hexagonal ordered Ta<sub>0.5</sub>Nb<sub>0.5</sub>Al<sub>3</sub> (P-6m2)
functional: PET-MAD-S 1.6 (machine-learned potential)
volume: 15.7 Å³ per atom

trigonal TiMo<sub>2</sub>AlCo<sub>8</sub> (P3m1)
functional: SevenNet-l3i5 (machine-learned potential)
volume: 12.1 Å³ per atom

orthorhombic In<sub>3</sub>GaSbAs<sub>3</sub> (Pmm2)
functional: r²SCAN
volume: 28.6 Å³ per atom

InAg4Cd2Sn (R-3m)
functional: PET-OMAD-S (machine-learned potential)
volume: 19.2 Å³ per atom

trigonal ordered In<sub>0.75</sub>Ga<sub>0.25</sub>Se (P3m1), -1% uniaxial strain along [1-100]
functional: PBE+D3(BJ)
volume: 28.1 Å³ per atom

Hg4MgSeTe4 (I-4)
functional: MACE-MPA-0 (machine-learned potential)
volume: 35.3 Å³ per atom

ZrO2 (P42/nmc)
functional: PET-MAD-S 1.6 (machine-learned potential)
volume: 11.3 Å³ per atom
experiment: volume = 11.13 Å³/atom (diffraction)

rhombohedral ordered Sn<sub>0.25</sub>Si<sub>0.25</sub>Ge<sub>0.5</sub> (R3m)
functional: PET-OMat-S (machine-learned potential)
volume: 25.8 Å³ per atom

trigonal MoSi<sub>4</sub>C<sub>5</sub> (P3m1), +2.4% uniaxial strain along [11-20]
functional: PET-OMAD-S (machine-learned potential)
volume: 10.9 Å³ per atom

rhombohedral SnSi<sub>4</sub>C<sub>3</sub>Ge<sub>2</sub> (R3m), at 3 GPa
functional: PET-OMat-S (machine-learned potential)
volume: 15.2 Å³ per atom

B20 cobalt monogermanide (P2<sub>1</sub>3)
functional: PBEsol
volume: 12.0 Å³ per atom

germanium-I
functional: LAK
volume: 24.3 Å³ per atom
experiment: volume = 22.64 Å³/atom (298 K, diffraction)

cuprite-type disilver oxide
functional: RPBE
volume: 19.6 Å³ per atom
experiment: volume = 17.50 Å³/atom (diffraction)

tetragonal BaMg<sub>4</sub>Si<sub>3</sub> (P4/mmm)
functional: PBE
volume: 23.0 Å³ per atom
experiment: volume = 22.90 Å³/atom (293 K, diffraction)

rhombohedral AuInSTe (R3m), at 3 GPa
functional: PET-MAD-S 1.6 (machine-learned potential)
volume: 26.5 Å³ per atom

trigonal InGa<sub>2</sub>As<sub>2</sub>Bi (P3m1)
functional: PET-OMAD-S (machine-learned potential)
volume: 27.4 Å³ per atom

Ga3AlP2As2 (Amm2), -1.2% uniaxial strain along [010]
functional: PBE
volume: 22.1 Å³ per atom

B2 CoAl (Pm-3m), at 15 GPa
functional: revPBE
volume: 10.9 Å³ per atom

cubic Co<sub>3</sub>RhAl<sub>4</sub> (Im-3m), -1.5% biaxial strain in the (110) plane
functional: PET-OMAD-S (machine-learned potential)
volume: 11.5 Å³ per atom

TiSi2C3 (P3m1), +3% uniaxial strain along [0001]
functional: PET-OMat-S (machine-learned potential)
volume: 11.6 Å³ per atom

Cu2InGaO4 (P-3m1)
functional: PBE+D3(BJ)
volume: 12.7 Å³ per atom

tetragonal ordered Mg<sub>0.6</sub>Zn<sub>0.4</sub>O (I4/mmm), at 20 GPa
functional: MACE-MPA-0 (machine-learned potential)
volume: 8.9 Å³ per atom

tetragonal SiC<sub>3</sub> (P-4m2), +1.5% biaxial strain in the (001) plane
functional: PBEsol
volume: 8.1 Å³ per atom

BaPbTi2O6 (P4/mmm)
functional: PBE
volume: 12.8 Å³ per atom